Q: What does DFT (r2SCAN) give for InAuTi (space group F-43m, No. 216) (+3% (001) biaxial strain)?
A: The volume is 21.3 Å³ per atom.

Q: What does PET-MAD-S 1.6 (machine-learned potential) give for La2Y2PSbBi2 (space group P2/m, No. 10)?
A: The volume is 31.5 Å³ per atom.

Task: estimate the hybrid DFT (HSE06) result for Ta3Ir4Cu (space group Pmmm).
Answer: volume 15.1 Å³ per atom

Task: estimate the DFT (r2SCAN) result for 10H-ZnS (+0.75% (11-20) biaxial strain).
Answer: volume 19.7 Å³ per atom
In experiments on unstrained ZnS (10-layer polytype, P63mc), the volume is 19.76 Å³/atom (diffraction).

Q: What does DFT (PBEsol) give for TaAlPb2O6 (space group Fm-3m, No. 225) (at 4.5 GPa)?
A: The volume is 11.7 Å³ per atom.

Task: estimate the DFT (r2SCAN) result for In4NAs3 (space group R3m, No. 160) (-0.8% (0001) biaxial strain).
Answer: volume 24.8 Å³ per atom

Task: estimate the SOGGA result for TiHf3C4 (space group Cmmm, No. 65).
Answer: volume 11.6 Å³ per atom

Q: What does vdW-DF-cx give for AuPd2RhMg4 (space group R-3m, No. 166) (+2% [0001] uniaxial strain)?
A: The volume is 15.9 Å³ per atom.

Task: estimate the optPBE-vdW result for α-SnS (-1% [001] uniaxial strain).
Answer: volume 26.1 Å³ per atom
As measured, unstrained SnS (Pnma) has a volume of 24.54 Å³/atom (diffraction).

Q: What does HSE06+D3 give for YHBrI (space group P63mc) (+1% uniaxial strain along [0001])?
A: The volume is 25.1 Å³ per atom.

Q: What does DFT (PBEsol) give for Zr4CO3 (space group Pm-3m, No. 221)?
A: The volume is 11.9 Å³ per atom.

Q: What does PET-OMAD-S (machine-learned potential) give for AlB2-type ScB2 (space group P6/mmm, No. 191)?
A: The volume is 9.8 Å³ per atom.
As measured, it has a volume of 10.08 Å³/atom (diffraction).